orthorhombic CaGa2Br5Cl (space group P2_12_12_1, No. 19) by r2SCAN+rVV10 => V/N 29.0 Å3/atom
NaLi3Sn2 (space group P63/mmc) by r2SCAN meta-GGA => V/N 22.1 Å3/atom
hexagonal Zr5Ga3H (space group P6_3/mcm, No. 193) by r2SCAN meta-GGA => V/N 18.0 Å3/atom
FrRbO (space group F-43m) by r2SCANh => V/N 29.5 Å3/atom
cubic ScRhBi (space group F-43m, No. 216) by r2SCAN meta-GGA => V/N 21.9 Å3/atom
half-Heusler ScPdSb (space group F-43m, No. 216) by r2SCAN+rVV10 => V/N 21.0 Å3/atom
hexagonal BaSnGe3O9 (space group P-6c2, No. 188) by r2SCAN+rVV10 => V/N 15.1 Å3/atom; vs measured: volume 15.04 Å³/atom (diffraction)
tetragonal ZrAsSe (space group P4/nmm, No. 129) by r2SCAN meta-GGA => V/N 19.9 Å3/atom
orthorhombic CaRhAs (space group Pnma, No. 62) by r2SCAN meta-GGA => V/N 18.7 Å3/atom
caesium silver antimony chloride double perovskite (space group Fm-3m, No. 225) by HSE06+D3 => V/N 29.8 Å3/atom; vs measured: volume 30.32 Å³/atom (213 K, diffraction)
triclinic Zn3PoBr4 (space group P1, No. 1) by r2SCAN+rVV10 => V/N 29.7 Å3/atom
orthorhombic Ca2TiS4 (space group Pnma, No. 62) by r2SCAN+rVV10 => V/N 25.4 Å3/atom
LiMgTcSi (space group P4/nmm) by r2SCAN meta-GGA => V/N 14.3 Å3/atom
BaPtSe2 (space group P4/mbm) by r2SCAN meta-GGA => V/N 26.0 Å3/atom
cubic CsHgBO3 (space group P2_13, No. 198) by HSE06 hybrid DFT => V/N 19.3 Å3/atom
tetragonal KCu2Te2 (space group I4/mmm, No. 139) by r2SCAN meta-GGA => V/N 25.8 Å3/atom
Hg2IF3 (space group Cm) by r2SCAN+D4 => V/N 20.2 Å3/atom
hexagonal SrZrN2 (space group P6_3/mmc, No. 194) by r2SCAN meta-GGA => V/N 14.5 Å3/atom
trigonal Li3Zn2Si2 (space group P3m1, No. 156) by r2SCAN+rVV10 => V/N 17.3 Å3/atom
monoclinic potassium lithium molybdate (space group Cc, No. 9) by r2SCAN meta-GGA => V/N 16.6 Å3/atom
orthorhombic TlCuHfS3 (space group Cmcm, No. 63) by r2SCAN+rVV10 => V/N 20.9 Å3/atom
BiSbS3 (space group P21/m) by r2SCAN meta-GGA => V/N 26.1 Å3/atom
trigonal CHPO (space group P3m1, No. 156) by optB86b-vdW => V/N 9.0 Å3/atom
orthorhombic NbPSe (space group Immm, No. 71) by r2SCAN meta-GGA => V/N 17.6 Å3/atom; vs measured: volume 17.15 Å³/atom (diffraction)